Computed values

Pb2OF2 in C2/m was studied in LDA, where its hole mass (harmonic mean over directions) equals 0.677 m_e.
Within SevenNet-l3i5 (machine-learned potential), Pb₂AlBiO₆ in Fm3̄m, #225 (at 12 GPa) is found to have a volume of 12.4 Å³/atom.
Within GGA-PBEsol, MnFe₆Pt₂Pd in P4mm, #99 (+1% uniaxial strain along [001], other dimensions held) is found to have a calculated band gap of 0.00 eV.
Within PET-OMat-S (machine-learned potential), TlNaCl2 in P4/mmm (remark: without LO-TO splitting) is found to have a top optical phonon of 178 cm-1.
Li₂Nb₄O₁₁ in C2/m, #12 (at 12 GPa) was studied in r2SCAN+D3(BJ) (remark: doubtful), where its hole mass (harmonic mean over directions) equals 3.544 m_e.
Within vdW-DF-C09, SrPbZrSnO₆ in I4̄, #82 is found to have a mean electron mass of 0.42 m_e.
STO (SrTiO₃) in P4/mbm, #127 (-1.6% biaxial strain in the (110) plane) was studied in GGA-PBEsol, where its energy relative to the unstrained cell equals 8.123 meV/atom and its mean in-plane stress, positive in tension equals -6.814 GPa.
Within MS2, Ti₄Al₂CN in P3̄m1, #164 (remark: doubtful: it includes the strain energy of another functional's geometry) is found to have an energy of formation of -0.98 eV/atom.
AuCuSn₂ in P3̄m1, #164 was studied in PET-MAD-S 1.6 (machine-learned potential), where its lowest optical phonon at the zone centre (negative if imaginary) equals 69.53 cm⁻¹.
ordered Hf₀.₃₇₅Zr₀.₆₂₅N in P6̄m2, #187 (-1.5% uniaxial strain along [0001]) was studied in r²SCAN, where its mean transverse strain equals 0.272 %.
PbSi₄C₅ in R3m, #160 was studied in GFN1-xTB (tight binding), where its volume equals 12.3 Å³/atom.
When NbP (I41md) is measured, the C44 is 109 GPa (tetragonal non-centrosymmetric, single crystal, 77 K, ultrasound pulse-echo). Within GGA-PBEsol, niobium phosphide (NbP) in I4₁md, #109 is found to have an elastic constant C44 of 100.7 GPa, a Poisson's ratio (Hill average) of 0.269, a longitudinal speed of sound in a polycrystal of 7.270 km/s, a transverse speed of sound in a polycrystal of 4.088 km/s and an elastic Debye temperature of 542.6 K.
Experiment gives unstrained CO2 (Pa-3) a volume of 14.82 Å³/atom (150 K, diffraction). Within MACE-MPA-0 (machine-learned potential), carbon dioxide (CO₂) in Ima2, #46 (-1% biaxial strain in the (010) plane) is found to have a volume of 9.5 Å³/atom.
Li₄SnO₄ in I4/m, #87 was studied in GGA-PBE, where its volume equals 11.8 Å³/atom.
Within GGA-PBEsol, SrTaNO₂ in Pmc2₁, #26 is found to have a shear modulus (Hill average) of 93.96 GPa, a Young's modulus (Hill average) of 238.0 GPa, an energy relative to the C2/m structure of -16.57 meV/atom, a Poisson's ratio (Hill average) of 0.266 and a longitudinal speed of sound in a polycrystal of 6.077 km/s.
Within revPBE, W2VN3 in Immm (on the lattice of Nb2VN3) is found to have a density of states within about 0.2 eV of the Fermi level of 0.692 states/eV per atom, a spin polarisation near the Fermi level of 43.97 % and a largest spin moment on one atom of 1.642 μB.
Sn₂Mo₂SSe₇ in P3m1, #156 was studied in PBE+D3(BJ), where its volume equals 21.8 Å³/atom.
Within GGA-PBEsol, WTi3Si4 in Pmm2 (+1% biaxial strain in the (010) plane, other dimensions held) is found to have a mean distance to the nearest neighbour of 2.619 Å, a shortest distance from Si to its first shell of neighbours of 2.598 Å and a longest distance from Si to its first shell of neighbours of 3.001 Å.
ordered InSe₀.₇₅S₀.₂₅ in P3m1, #156 was studied in LDA, where its bulk modulus equals 30 GPa.
V₆As₅P in P6̄2m, #189 (at 1.5 GPa) was studied in GGA-PBEsol, where its lattice constant a equals 5.517 Å, its lattice constant c equals 6.474 Å, its density equals 6.920 g/cm³, its mean distance to the nearest neighbour equals 2.414 Å, its shortest distance from V to its first shell of neighbours equals 2.383 Å and its longest distance from V to its first shell of neighbours equals 2.491 Å.
Within GGA-PBEsol, TiNbN2 in P4/mmm is found to have an energy of formation of -1.58 eV/atom.
Within r²SCAN, AlSb in F-43m (+1% biaxial strain in the (001) plane) is found to have a lowest optical phonon at the zone centre (negative if imaginary) of 310.6 cm⁻¹.
A sheet of GeSb2Se2Te2 (-0.75% uniaxial strain along a shortest lattice vector) was studied in rVV10, where its lowest optical phonon at the zone centre (negative if imaginary) equals 28.36 cm⁻¹.
Within GFN1-xTB (tight binding), ordered Ga₁.₅Al₀.₅O₃ in Cm, #8 (+3% biaxial strain in the (001) plane) is found to have an energy relative to the unstrained cell of 15.30 meV/atom and a mean in-plane stress, positive in tension of 7.098 GPa.
Within HSE06@PBE, InGa3Al2P6 in Cm (+2.4% biaxial strain in the (100) plane) is found to have a calculated smallest direct gap of 1.789 eV.
A sheet of Pb3GeSSe2Te (+1.5% uniaxial strain along a shortest lattice vector) was studied in HSEsol (remark: doubtful), where its ionization energy equals 4.98 eV.
Within GGA-PBE, ordered CoGe₀.₅Si₀.₅ in P2₁, #4 is found to have a mean distance from the Co site to its first shell of neighbours of 2.585 Å.
As measured, unstrained La (α, double hcp, P63/mmc) has a density of 6.146 g/cm³. Within GGA-PBEsol, hexagonal close-packed lanthanum (+2.4% uniaxial strain along [11-20]) is found to have a lattice constant a of 3.675 Å, a lattice constant c of 5.896 Å, a density of 6.605 g/cm³ and a mean transverse strain of -0.541 %.
In experiments on Ga2O3 (β, C2/m), the band gap is 5.0 eV. Ga2O3 in P-3m1 was studied in AM05, where its calculated band gap equals 2.42 eV.
Within PET-OMat-S (machine-learned potential), Pd₂Ge in Pnma, #62 (remark: doubtful: it relaxed to a cell whose proportions differ from the given one's by over 8%) is found to have a volume of 15.5 Å³/atom.
Within vdW-DF-C09, Ru2Ni6GeSi3 in Pm is found to have a density of states within about 0.4 eV of the Fermi level of 0.630 states/eV per atom.
Cd₂HgZnTe₄ in P3m1, #156 was studied in SevenNet-0 (machine-learned potential), where its energy of formation equals -0.40 eV/atom.